Simulation summary

[DFT (r2SCAN)] ScCrFeCoO6 (R3, #146): largest atomic spin magnetic moment = 3.864 Bohr magnetons
[DFT (PBEsol)] cotunnite-type barium hydride: mean atomic volume = 17.8 Å³ per atom [experimental value: volume 18.54 Å³/atom (diffraction)]
[DFT (PBEsol)] SrHfNi2Sb2 (R3m, #160), +1% axial strain in the [1-100] direction: unit-cell parameter a = 4.353 Å, unit-cell edge length c = 23.69 Å, mass density = 8.084 g/cc, mean distance to the closest neighbouring atom = 2.590 Å, smallest first-neighbour distance of nickel = 2.376 Å, maximum first-shell bond length around nickel = 2.682 Å
[PBE+D3(BJ)] Pt3S2Se4 (P-3m1, #164), -1.5% axial strain in the [11-20] direction: unit-cell parameter a = 3.704 Å, unit-cell edge length c = 14.45 Å, mass density = 9.428 g/cc, mean distance to the closest neighbouring atom = 2.468 Å, smallest first-neighbour distance of platinum = 2.427 Å, maximum first-shell bond length around platinum = 2.515 Å
[DFT (PBE)] Y3Co6Sn5 (Immm): mean atomic volume = 18.5 Å³ per atom
[DFT (PBEsol)] germanium(IV) nitride (I-43d, #220): mean atomic volume = 11.3 Å³ per atom
[PBE+D3(BJ)] ZnCd3Te4 (P-43m), -3.6% uniaxial strain along [110]: energy relative to the unstrained structure = 5.728 meV/atom, tension-positive uniaxial stress = -1.552 GPa
[DFT (PBEsol)] nickel(II) oxide, ultrathin sheet, cell parameters taken from CuO: calculated band gap = 0.00 eV
[MEAM (force field)] CrFe2CoNi8 (P4/mmm, #123) (remark: without LO-TO splitting): highest Γ-point phonon frequency = 300 1/cm
[HSE06@PBE] Sn2SSe (P21/m): calculated band gap = 0.93 eV
[DFT-LDA] InAl3N3As (P3m1, #156) (remark: doubtful: the k-mesh, or the interpolation on it, may be too coarse): DOS within ~0.2 eV of EF = 0.136 states/eV per atom
[DFT (PBE)] GeCSi6 (Pm, #6), -3% equibiaxial strain in (001): calculated band gap = 0.00 eV
[DFT (PBE)] Cd2Zn5STe6 (R3m): unit-cell parameter a = 4.386 Å, unit-cell edge length c = 75.59 Å, mass density = 5.338 g/cc, mean distance to the closest neighbouring atom = 2.646 Å
[LAK] InAl5N6 (R32) (remark: doubtful: it includes the strain energy of another functional's geometry): heat of formation = -1.14 eV per atom
[SevenNet-l3i5+D3(BJ) (machine-learned potential)] nevskite (bismuth monoselenide), -1.6% equibiaxial strain in (0001): energy relative to the unstrained structure = 2.258 meV/atom, average in-plane stress (σxx + σyy)/2 (tensile > 0) = -0.784 GPa
[DFT (PBE)] HfSiSe4 (P-4m2, #115): mean atomic volume = 23.4 Å³ per atom